Calculated properties

SnTi₃S₈ (space group P4̄), on the lattice of SnTi3Se8 by DFT-PBEsol -> mean distance to the nearest neighbour 2.282 Å, mean distance from the S site to its 2 nearest neighbours 2.307 Å
t-zirconium oxide, at 7.5 GPa by PET-OMat-S+D3(BJ) (machine-learned potential) -> volume 10.9 Å³/atom [measured: ZrO2 (P42/nmc) at ambient pressure: volume 11.16 Å³/atom (diffraction)]
TaMoIrCo₅ (space group Amm2), +2% biaxial strain in the (001) plane by DFT-PBE -> magnetic moment 0.26 μB/atom
2H-tin(IV) sulfide (space group P3̄m1), -1.2% biaxial strain in the (0001) plane by PBE+D3(BJ) -> static dielectric constant 14.8 [measured: unstrained SnS2 (P-3m1): static permittivity 17.8 (in the basal plane, infrared reflectivity)]
iron(III) vanadate (space group Cmmm) by PET-OMat-S (machine-learned potential) -> lowest optical phonon at the zone centre (negative if imaginary) -307.2 cm⁻¹
LaYGa₂O₆ (space group R32), at 15 GPa by DFT-PBE -> volume 10.9 Å³/atom
Ru₂IrNi₂Al₅ (space group P4mm), +1.5% biaxial strain in the (001) plane by MACE-MPA-0 (machine-learned potential) -> volume 13.3 Å³/atom
HfSiC₂ (space group P6₃mc), -1.6% biaxial strain in the (0001) plane by hybrid DFT (HSE06) -> computed band gap 1.40 eV